Calculated properties

| formula | symmetry | system | measured | functional | result |
|---|---|---|---|---|---|
| sodium niobate | #160 | - | NaNbO3 (Pbcm): smallest direct gap = 4.45 eV (295 K, spectroscopic ellipsometry) | GW (G0W0@PBEsol) | theoretical minimum direct energy gap 4.938 eV |
| NiCo2Al3 | #164 | - | - | PBE | enthalpy of formation -0.60 eV/atom |
| Pb3HfTi2O9 | #25 | - | - | PBEsol | ρ_calc 8.755 g/cc; mean nearest-neighbour distance 2.023 Å; unit-cell edge length a 3.974 Å; lattice parameter b 11.79 Å; lattice parameter c 4.211 Å; average nearest-neighbor distance at the 6-coordinate Hf site 2.071 Å |
| MoReS2Te2 | #44 | ε_biax = +3% in the (001) plane | - | PET-OMAD-S (machine-learned potential) | average volume per atom 21.8 Å³ per atom |
| W2Mg3 | #69 | - | - | PBE | average volume per atom 17.8 Å³ per atom |
| ordered Sn0.25Si0.75 | #115 | [001], [100] shear strain component = +2.4% | - | HSE06@PBE | theoretical minimum direct energy gap 0.981 eV |
| Ti8Si5Ge3 | Cm | at 8 GPa | - | revTPSS | average volume per atom 14.3 Å³ per atom |
| ordered In0.75Ga0.25P | #38 | [100], [010] shear strain component = +3.38% | In0.75Ga0.25P (P63mc): band gap = 1.6 eV (nanostructure, 10 K, photoluminescence assigned to band-to-band emission) | HSE06@PBE | theoretical minimum direct energy gap 1.269 eV |
| ordered CdS0.5Se0.25Te0.25 | #8 | - | - | r²SCAN | directional harmonic mean hole mass ⟨1/mh*⟩⁻¹ 0.332 m_e |
| TiGeO4 | #31 | - | - | PBEsol | average volume per atom 9.9 Å³ per atom |
| Cd3Zn3S5Se | Cm | - | - | PET-OMAD-S (machine-learned potential) | frequency of the lowest Γ-point optical mode (negative values denote imaginary frequencies) 40.03 cm^-1 |
| yttrium orthoaluminate | #155 | at 8 gigapascals | - | PBEsol | volume change -4.064 % |